We ran DFT (PBEsol) on the (010) surface of orthorhombic Ta2O5 (space group Pmmn) (6.5 Å thick film) and found that its valence band maximum below the vacuum level is 5.6 eV.
We ran TPSS on the (110) surface of tetragonal SiS2 (13.4 Å thick film) and found that its valence band maximum below the vacuum level is 6.9 eV.
We ran rSCAN on a 2D slab of rhombohedral SnSb2Te4 (space group R-3m) (2 layers thick) and found that its valence band maximum below the vacuum level is 4.7 eV.
When the (110) surface of zinc blende CdTe (4.7 Å thick film) is calculated with DFT (PBE), the valence band maximum below the vacuum level is 5.4 eV. In experiments on the (110) surface of CdTe (F-43m), the ionisation energy is 5.78 eV ((110) face).
When the (010) surface of monoclinic LaYO3 (space group P2_1/m) (7.5 Å thick film) is calculated with WC, the valence band maximum below the vacuum level is 4.1 eV.
We ran DFT (LDA) on the (11-20) surface of trigonal Si2CGe (space group P3m1) (7.0 Å thick film) and found that its valence band maximum below the vacuum level is 4.6 eV.
When the (110) surface of YScInN3 (space group I4mm) (9.5 Å film) is calculated with hybrid DFT (HSE06), the valence band maximum below the vacuum level is 4.3 eV.
When a 2D slab of ordered Sc2Se0.5S2.5 is calculated with DFT (LDA) (remark: doubtful), the valence band maximum below the vacuum level is 6.7 eV.
We ran HSE06@PBE on a sheet of alpha-SnSe (space group Pnma) (2 layers) and found that its valence band maximum below the vacuum level is 4.7 eV. Experiment gives SnSe (orthorhombic (GeS-type, Pnma)) an ionisation energy of 4.92 eV ((100) face, XPS secondary cut-off).
When a 2D slab of ordered HfSe1.5S0.5 is calculated with hybrid DFT (HSE06), the valence band maximum below the vacuum level is 6.1 eV.
When a 2D slab of ordered BiSbTe0.5Se2.5 is calculated with hybrid DFT (HSE06), the valence band maximum below the vacuum level is 6.1 eV.
We ran DFT (PBEsol) on the (010) surface of orthorhombic SnS (space group Pnma) (8.0 Å thick film) and found that its valence band maximum below the vacuum level is 5.1 eV. Measurements on SnS (Pnma) find an ionisation energy of 4.71 eV (single crystal, 300 K, XPS).
We ran DFT (LDA) on the (100) surface of monoclinic ordered Mg0.6Zn0.4O (space group C2/m) (13.0 Å thick film) and found that its valence band maximum below the vacuum level is 4.2 eV.
We ran DFT (PBE) on the (100) surface of tetragonal BiSi2NbO8 (space group I-4m2) (3.4 Å thick film) and found that its valence band maximum below the vacuum level is 6.7 eV.
We ran rev-vdW-DF2 on a 2D slab of ε-MoO3 (3 layers thick) and found that its valence band maximum below the vacuum level is 8.7 eV. In experiments on MoO3 (Pnma), the ionisation energy is 9.5 eV.
We ran DFT (PBE) on the (11-20) surface of trigonal MnZnOS (space group P3m1) (3.6 Å thick film) and found that its valence band maximum below the vacuum level is 4.1 eV.
We ran PBE0@PBE on a sheet of CdSbSe3 and found that its valence band maximum below the vacuum level is 6.6 eV.
When the (001) surface of tetragonal rutile SnO2 (9.7 Å thick film) is calculated with PBE+D3(BJ), the valence band maximum below the vacuum level is 6.3 eV. When SnO2 (rutile, P42/mnm) is measured, the ionisation energy is 8.5 eV.
We ran PBE+D3(BJ) on a 2D slab of rhombohedral MgAl2S4 (space group R-3m) (1 monolayer) and found that its valence band maximum below the vacuum level is 5.3 eV.
When the (100) surface of tetragonal ordered MgSn0.5Si0.5N2 (space group I-4) (9.5 Å thick film) is calculated with DFT (PBE), the valence band maximum below the vacuum level is 5.3 eV.
When the (010) surface of monoclinic ordered HgSe0.2Te0.8 (space group Cm) (9.1 Å thick film) is calculated with DFT (PBEsol), the valence band maximum below the vacuum level is 5.0 eV.
When the (10-11) surface of hexagonal ZnTiO3 (8.4 Å thick film) is calculated with DFT (PBE), the valence band maximum below the vacuum level is 6.7 eV.
When a thin film exposing the (100) face of ordered Hf0.5Ti0.5O2 (about 8 Å thick, with sulfur in place of the outermost oxygen) is calculated with DFT (r2SCAN), the valence band maximum below the vacuum level is 7.6 eV.
When the (001) surface of rock salt YN (4.9 Å thick film) is calculated with DFT (LDA), the valence band maximum below the vacuum level is 3.2 eV.